TaIr2 [Fd-3m] by PBEsol -> density of states within about 0.2 eV of the Fermi level 1.188 states/eV per atom, shear modulus (Hill average) 141.5 GPa, Young's modulus (Hill average) 370.6 GPa, elastic constant C11 465.7 GPa, elastic constant C12 254.1 GPa, elastic constant C44 171.9 GPa
Cl [Cmce] by QSGW -> theoretical smallest direct gap 7.559 eV
Ag2Al3 [I4/mmm], lattice fixed to that of Ru2Al3 by rSCAN -> density of states within about 0.2 eV of the Fermi level 0.380 states/eV per atom
MnNi2Al3 [P4/mmm] by SevenNet-l3i5 (machine-learned potential) (remark: not the ground state) -> formation energy -0.57 eV/atom
Co5In2Ni [R3m], lattice fixed to that of Co5Pd2Ni by WC -> net magnetic moment 0.95 μB/atom
Fe3Ni4 [R3] by PBEsol -> volume 10.8 Å³/atom
wolframite InTaO4 [P2/c], uniaxial strain ∥ [100]: -3%, transverse dimensions constant by PBEsol -> energy relative to the unstrained cell 9.469 meV/atom, uniaxial stress, positive in tension -7.958 GPa
FeSbO4 [I41md], (001) biaxial strain, ε = +2.4% by r2SCAN+rVV10 -> net magnetic moment 0.00 μB/atom
In2AlPAs2 [P3m1], at 3 GPa by PBEsol -> volume 24.4 Å³/atom
Ni2GeO4 [Fd-3m], under an applied pressure of 7.5 GPa by PBEsol+SOC -> theoretical band gap 0.66 eV
InNbBr5 [Imma] by PET-MAD-S 1.6 (machine-learned potential) -> volume 38.1 Å³/atom
MgLa2Cu3Al4 [P-4m2] by PET-OMAD-S (machine-learned potential) (remark: doubtful: it relaxed to a cell whose proportions differ from the given one's by over 8%) -> formation energy -0.30 eV/atom
RbPaF6 [Cmme], under an applied pressure of 5 GPa by PBE0 -> theoretical band gap 7.20 eV
CdZn3Se3Te [R3m], on the lattice of MgZn3Se3Te by PBEsol -> mean electron effective mass 0.07 m_e
Sr2LaRuO6 [P4/mmm] by SevenNet-0 (machine-learned potential) -> volume 16.1 Å³/atom
Au3Cu7 [C2/m], +1.2% axial strain in the [100] direction by r²SCAN -> longest distance from Au to its first shell of neighbours 2.814 Å, mean transverse strain -0.440 %
Ti3NbCoAl5 [P4mm] by PET-OMat-S (machine-learned potential) -> lowest optical phonon at the zone centre (negative if imaginary) 75.79 cm⁻¹
Sn3Si3N8 [Pm] by PBEsol -> volume 13.2 Å³/atom
Cd2SnS3 [Immm] by PBEsol -> formation energy -0.50 eV/atom
α-Zn2V2O7 [C2/c] by HSE12s -> theoretical smallest direct gap 4.483 eV
ErNiGa5 [P4/mmm] by PBEsol+DMFT (remark: 4f levels left out) -> theoretical band gap 0.00 eV
Cu2SnTe3 [Imm2], (010) biaxial strain, ε = +1.5% by r²SCAN -> lattice constant a 4.428 Å, lattice constant b 12.85 Å, lattice constant c 6.172 Å, density 5.944 g/cm³, mean distance to the nearest neighbour 2.625 Å, shortest distance from Cu to its first shell of neighbours 2.588 Å; vs experimental value: Cu2SnTe3 (Imm2): a = 4.274, b = 12.833 Å (powder XRD, on the paper's own axes); unstrained Cu2SnTe3 (phase not stated): density = 6.23 g/cm³ (directly measured, not X-ray)
Pd3Al7 [Im-3m] by SevenNet-l3i5 (machine-learned potential) -> shear modulus (Hill average) 24.26 GPa, Young's modulus (Hill average) 68.22 GPa, elastic constant C11 171.7 GPa, elastic constant C12 95.29 GPa, elastic constant C44 17.76 GPa, Poisson's ratio (Hill average) 0.406
KAgPtF6 [P312] by GLLB-SC -> theoretical smallest direct gap 4.086 eV